Calculated properties

compound, symmetry, system, functional, remark, result, expt.
Cu3Pd2Co2, "Imm2, No. 44", +2% axial strain along [100] at fixed cross-section, DFT (r2SCAN), -, magnetic moment 0.63 μB per atom, -
Ga2Ni4TaSc, "P-6m2, No. 187", -, DFT (LDA), -, density of states within about 0.2 eV of the Fermi level 0.617 states/eV per atom, -
C2H6Cl5TaTe, Cmc21, at 1 GPa, RS-DDH, -, calculated smallest direct gap 3.533 eV, -
ZnGa2S4, Fd-3m, -, hybrid DFT (HSE06), -, calculated band gap 2.34 eV, -
Pd5MnSb, "P4/mmm, No. 123", -, hybrid DFT (HSE06), doubtful: it includes the strain energy of another functional's geometry, formation energy -0.61 eV per atom, -
Au2MgCa2, "Immm, No. 71", -, hybrid DFT (HSE06), -, calculated band gap 0.00 eV, -
AgPt4Ba, "F-43m, No. 216", -, LDA (VWN), -, density of states within about 0.2 eV of the Fermi level 0.548 states/eV per atom, -
SnInLaCa, "Amm2, No. 38", -, PET-MAD-S 1.6 (machine-learned potential), without LO-TO splitting, highest zone-center phonon 158 cm⁻¹, -
In3MgCa4, "R-3m, No. 166", -, DFT-PBEsol, -, density of states within about 0.2 eV of the Fermi level 0.476 states/eV per atom; shear modulus (Hill average) 22.39 GPa; Young's modulus (Hill average) 55.56 GPa; elastic constant C11 78.04 GPa; elastic constant C12 19.75 GPa; elastic constant C13 9.35 GPa, -
MgPbS2, "Pmmn, No. 59", -, DFT (r2SCAN), -, density 5.322 g/cm³; mean distance to the nearest neighbour 2.570 Å; lattice constant a 3.990 Å; lattice constant b 4.915 Å; lattice constant c 9.407 Å; mean distance from the Pb site to its 7 nearest neighbours 3.127 Å, -
B11 AgTi, "P4/nmm, No. 129", "ε_[110] = +1.6%, uniaxial", LAK, doubtful, mean Fermi velocity 4.549 10⁵ m/s, -
MoW3O12, "Pmmm, No. 47", biaxially strained by -0.8% in the (010) plane, DFT-PBEsol, -, volume 13.6 Å³ per atom, -
Ge4SiC5, "R3m, No. 160", pressure: 4 GPa, r2SCAN+rVV10, -, volume 12.1 Å³ per atom, -
NiTi6S2, "P-62m, No. 189", -, DFT-PBEsol, -, calculated band gap 0.00 eV, -
copper cadmium germanium selenide, "I-4, No. 82", at the lattice parameters of Cu2ZnGeSe4, B3PW91, -, calculated band gap 1.44 eV, "unstrained Cu2CdGeSe4 (α, stannite type, I-42m): band gap = 1.2 eV"
Na2Li2ZrS2O2, C2/m, -, DFT-PBEsol, -, electron effective mass 1.43 electron masses, -
fluorite-type iron disilicide, -, -, DFT-PBEsol, -, volume 12.8 Å³ per atom, FeSi2 (P4/mmm): volume = 12.88 Å³/atom (diffraction)
InPt5Ge, "P4/mmm, No. 123", -, DFT-PBEsol, -, formation energy -0.40 eV per atom, -
CdHgSeTe, "P3m1, No. 156", "ε_[1-100] = -1.2%, uniaxial", DFT (r2SCAN), -, mean transverse strain 0.439 %, -
AlIn4As4Sb, "Imm2, No. 44", -, hybrid DFT (HSE06), -, calculated smallest direct gap 0.584 eV, -
HfTa2Ge3C6, "P3m1, No. 156", -, hybrid DFT (HSE06), -, volume 13.4 Å³ per atom, -
UGeS, "I4/mmm, No. 139", -, DFT (r2SCAN), -, magnetic moment 0.78 μB per atom, -
Ni2PtSc3, "P4/mmm, No. 123", -, DFT-PBEsol, -, density of states within about 0.2 eV of the Fermi level 0.606 states/eV per atom, -
SrBa2Br6, "P-62m, No. 189", -, DFT-PBEsol, -, lowest optical phonon at the zone centre (negative if imaginary) 49.48 cm⁻¹; mean electronic relative permittivity 3.933; long-wavelength refractive index (mean over directions) 1.983; birefringence (extraordinary less ordinary index) -0.040, -